First-principles data

At the DFT (PBE) level, NbO2 (Pbca) (-1% biaxial strain in the (001) plane) shows a volume per atom of 10.8 Å³ per atom. Experimentally, unstrained NbO2 (I41/a) has a volume of 11.69 Å³/atom (diffraction).
At the PET-OMAD-S (machine-learned potential) level, paraelectric LiNbO3 (R-3c, #167) (at a pressure of 6 GPa) shows a volume per atom of 10.2 Å³ per atom. As measured, LiNbO3 (R-3c) at ambient pressure has a volume of 10.29 Å³/atom (diffraction).